DFT results

Q: What does PBEsol give for cadmium cyanamide [No. 166]?
A: The volume is 13.1 Å^3/atom.
As measured, it has a volume of 13.10 Å³/atom (diffraction).

Task: estimate the AM05 result for GaHf4Ge [No. 125] (1 + 1 superlattice).
Answer: volume 18.9 Å^3/atom

Q: What does PET-OMAD-S+D3(BJ) (machine-learned potential) give for CaMgPb2P4 [I-4] (3 + 3 superlattice)?
A: The volume is 27.3 Å^3/atom.

Q: What does MACE-MPA-0 (machine-learned potential) give for Pd3Pt4Fe [No. 139]?
A: The volume is 15.1 Å^3/atom.

Q: What does r²SCAN give for IrBaS2 [No. 63]?
A: The volume is 24.9 Å^3/atom.

Q: What does PBEsol give for Mn2CoRhZn4 [P4/mmm] (2 + 2 superlattice)?
A: The volume is 12.8 Å^3/atom.

Task: estimate the r²SCAN result for manganese diboride [No. 191] (remark: not the ground state; doubtful).
Answer: volume 8.0 Å^3/atom
Experiment gives MnB2 (P6/mmm) a volume of 7.93 Å³/atom (diffraction).

Task: estimate the MACE-MPA-0 (machine-learned potential) result for Bi2TaNbO8 [P-1] (2 + 2 superlattice).
Answer: volume 13.9 Å^3/atom

Task: estimate the PET-OMat-S (machine-learned potential) result for YRuPd [Imma].
Answer: volume 18.4 Å^3/atom

Q: What does optB88-vdW give for Cu2NaKSe2 [No. 164]?
A: The volume is 22.1 Å^3/atom.

Task: estimate the r²SCAN result for Pt10SnPb [Pmma] (2 + 2 superlattice).
Answer: volume 16.2 Å^3/atom

Task: estimate the PBEsol result for A15 RhCr3 [No. 223].
Answer: volume 11.9 Å^3/atom

Q: What does PBEsol give for rock salt cadmium telluride?
A: The volume is 26.8 Å^3/atom.
Experimentally, CdTe (F-43m) has a volume of 34.01 Å³/atom (diffraction).

Task: estimate the LDA result for 1T-NbS2 [P-3m1].
Answer: volume 17.8 Å^3/atom

Q: What does PBEsol give for RbBrCl2 [No. 166]?
A: The volume is 29.6 Å^3/atom.

Task: estimate the r2SCAN+rVV10 result for Ge2STe [No. 6].
Answer: volume 25.7 Å^3/atom

Task: estimate the MACE-MPA-0 (machine-learned potential) result for CaGeN [No. 129].
Answer: volume 16.0 Å^3/atom

Task: estimate the HSE06 result for PtNiMo2 [No. 25] (1 + 1 superlattice).
Answer: volume 13.9 Å^3/atom

Task: estimate the PET-OMat-S (machine-learned potential) result for Ti2SeS [No. 187] (1 + 1 superlattice).
Answer: volume 16.0 Å^3/atom

Q: What does PET-MAD-S 1.6 (machine-learned potential) give for TlSb2 [P6/mmm]?
A: The volume is 28.8 Å^3/atom.

Q: What does SevenNet-l3i5 (machine-learned potential) give for Ir2TiHf [No. 123] (1 + 1 superlattice)?
A: The volume is 16.3 Å^3/atom.

Task: estimate the PET-OMat-S+D3(BJ) (machine-learned potential) result for CsScTe2 [R-3m].
Answer: volume 34.9 Å^3/atom

Task: estimate the PBEsol result for SrRhNiBi2 [P4/nmm].
Answer: volume 22.7 Å^3/atom

Q: What does PBEsol give for Mo2AsP [No. 25] (3 + 3 superlattice)?
A: The volume is 15.0 Å^3/atom.

Task: estimate the PBEsol result for V2GaInO8 [No. 3] (1 + 1 superlattice).
Answer: volume 10.3 Å^3/atom

Q: What does MACE-MPA-0 (machine-learned potential) give for Co2TeSeS2 [No. 6] (1 + 1 superlattice)?
A: The volume is 16.5 Å^3/atom.

Q: What does r²SCAN give for BiSbTe2Se2 [C2/m] (2 + 2 superlattice)?
A: The volume is 34.6 Å^3/atom.

Task: estimate the PBEsol result for cadmium metasilicate [No. 221].
Answer: volume 9.2 Å^3/atom
Measurements on CdSiO3 (P21/c) find a volume of 12.62 Å³/atom (293 K, diffraction).

Q: What does PET-OMAD-S (machine-learned potential) give for Ag4Au2InSn [P3m1] (2 + 2 superlattice)?
A: The volume is 18.5 Å^3/atom.

Q: What does PBEsol give for magnesium telluride [No. 225] (remark: doubtful: two programs disagree under PBEsol)?
A: The volume is 25.7 Å^3/atom.
Experimentally, MgTe (P63mc) has a volume of 33.00 Å³/atom (diffraction).

Task: estimate the LDA result for AgCuCdSnSe2S2 [C2] (1 + 1 superlattice).
Answer: volume 23.0 Å^3/atom

Q: What does PBEsol give for Bi2Sc3Te [No. 164]?
A: The volume is 25.6 Å^3/atom.